Calculated properties

L10 NiFe, 1.5 GPa
functional: PBEsol
minimum optical phonon frequency ω_min at the Γ point (imaginary modes negative): 215.2 cm⁻¹

3C-SiC, [110] axis strained uniaxially by +3%
functional: PBEsol
remark: without LO-TO splitting
ω_max(Γ): 789 cm⁻¹
lab value: unstrained SiC (3C (zinc blende), F-43m): highest zone-centre phonon = 797.5 cm⁻¹ (292 K, FTIR reflectance)

iron cobalt nickel boride FeCoNi₂B₂ (Fmm2, orthorhombic)
functional: PBEsol
magnetization M: 0.50 Bohr magnetons per atom

barium copper ruthenium arsenide BaCuRuAs₂ (I-4m2, tetragonal)
functional: PBE
a-axis length: 4.128 Å
lattice parameter c: 12.67 Å
crystallographic density Dx: 6.948 g/cm3
average nearest-neighbor distance: 2.652 Å
shortest Ba nearest-neighbour distance: 3.453 Å
longest center-to-vertex distance in the Ba coordination polyhedron: 4.492 Å

scandium niobium silicide ScNbSi₂ (Pmn2₁, orthorhombic)
functional: PBEsol
minimum optical phonon frequency ω_min at the Γ point (imaginary modes negative): 154.8 cm⁻¹

Si5CGe4 (Imm2), +1.5% biaxial strain in the (001) plane
functional: r²SCAN+rVV10
average volume per atom: 18.9 A^3/atom

Pt3Al (Pm-3m)
functional: PET-OMat-S (machine-learned potential)
remark: without LO-TO splitting
ω_max(Γ): 205 cm⁻¹

potassium mercury oxide K₂HgO₂ (I4/mmm, tetragonal), under biaxial strain of -3% in the (110) plane
functional: PBEsol
computed VBM–CBM gap: 2.05 eV

2H-ScCuO₂, 3 GPa
functional: LAK
average volume per atom: 12.9 A^3/atom
lab value: ScCuO2 (P63/mmc) at ambient pressure: volume = 12.77 Å³/atom (100 K, diffraction)

Li4Fe3NiO8 (R-3m), -3.6% biaxial strain in the (0001) plane
functional: PBEsol
remark: doubtful
maximum spin magnetic moment on a single atom: 1.133 μB
energy relative to the unstrained structure: 23.87 meV per atom

lithium copper sulfide LiCuS (F-43m, cubic), 8 GPa
functional: PBEsol
average volume per atom: 12.6 A^3/atom

hafnium oxide HfO₂ (Pa-3, cubic)
functional: MACE-MPA-0 (machine-learned potential)
average volume per atom: 11.5 A^3/atom
lab value: HfO2 (P21/c): volume = 11.53 Å³/atom (diffraction)